First-principles data

TiZrO4 [C2/m, monoclinic] | DFT (PBEsol) | calculated smallest direct gap: 3.378 eV; vs experiment: TiZrO4 (alloy, Pbcn): band gap 3.65 eV (diffuse reflectance at room temperature)
Si3GeO8 [Pmmm, orthorhombic], +0.5% [100] uniaxial strain | PBE0@PBE | calculated smallest direct gap: 6.822 eV
TiSi5N8 [R-3m] | HSE06 hybrid DFT | calculated smallest direct gap: 2.268 eV
GeSiO4 [Cmmm, orthorhombic] | r2SCAN0 | calculated smallest direct gap: 5.983 eV
ZnMgO2 [P3m1, trigonal] | PBEsol+U | calculated smallest direct gap: 1.820 eV; vs experiment: ZnMgO2 (alloy, P63mc): band gap 4.5 eV (film)
TiLi4CO6 [C2, monoclinic], (001) plane strained biaxially by -3% | HSE06 hybrid DFT | calculated smallest direct gap: 6.234 eV
In2PI [P-6m2, hexagonal] | HSE06 hybrid DFT | calculated smallest direct gap: 1.262 eV
ZrSSe [P3m1, trigonal] | r2SCAN+rVV10 | calculated smallest direct gap: 1.452 eV